We ran HSE06 on zircon-type ScPO4 (I4_1/amd) and found that its theoretical band gap is 6.70 eV. Experiment gives it a band gap of 7.2 eV.

When ThPtSn (F-43m) is calculated with an optimally tuned hybrid with spin-orbit coupling, the theoretical band gap is 0.78 eV.

We ran r2SCAN+rVV10 on MgNiBr4 (R-3m) and found that its theoretical band gap is 1.95 eV.

When ilmenite-type MnTiO3 is calculated with r2SCAN, the theoretical band gap is 1.91 eV.

When SrAgTeF (P4/nmm) is calculated with HSE06, the theoretical band gap is 2.29 eV.

We ran r2SCAN0 on ZnAl10O16 (R3m) and found that its theoretical band gap is 7.89 eV.

We ran r2SCAN on Pr3O4I (Cmcm) (remark: 4f levels left out) and found that its theoretical band gap is 4.53 eV.

We ran r2SCAN on KPt2In5 (Immm) and found that its theoretical band gap is 0.00 eV.

We ran r2SCAN on InAl3N4 (Cm) and found that its theoretical band gap is 2.78 eV.

We ran HSE06 on Ag2O3 (Fdd2) and found that its theoretical band gap is 1.95 eV.

We ran HSEsol on LiNbO3-type ZnSnO3 (R3c) and found that its theoretical band gap is 3.30 eV. Experimentally, it has a band gap of 3.4 eV.

When karrooite (MgTi2O5) is calculated with HSE06+D3, the theoretical band gap is 4.58 eV. Measurements on MgTi2O5 (Cmcm) find a band gap of 3.6 eV (298 K).

We ran DD-r2SCANH on Ca5Si2N6 (C2/c) and found that its theoretical band gap is 4.02 eV.

When CdAuO2 (P-1) is calculated with HSE06, the theoretical band gap is 2.23 eV.

When SnGeO4 (P2/c) is calculated with r2SCAN+rVV10, the theoretical band gap is 2.48 eV.

We ran r2SCAN+rVV10 on CsSbS2 (P2_1/c) and found that its theoretical band gap is 2.15 eV.

We ran HSE06 on TmAgTe2 (P-3m1) (remark: 4f levels left out) and found that its theoretical band gap is 1.27 eV.

When RuAsTe (P2_1/c) is calculated with HSE06, the theoretical band gap is 1.66 eV.

When AgBSe2 (Cc) is calculated with HSE06, the theoretical band gap is 2.49 eV.

We ran HSE06 on Sr3W2O9 (C2/c) and found that its theoretical band gap is 4.45 eV.

When K2Cr4O13 (Pc) is calculated with r2SCAN, the theoretical band gap is 2.18 eV.

We ran an optimally tuned hybrid on Li3AlH6 (R-3) and found that its theoretical band gap is 6.11 eV.

When LiTlPbO4 (Imma) is calculated with HSE06, the theoretical band gap is 2.04 eV.

We ran HSE06 on InGeS3 (P-31m) and found that its theoretical band gap is 1.91 eV.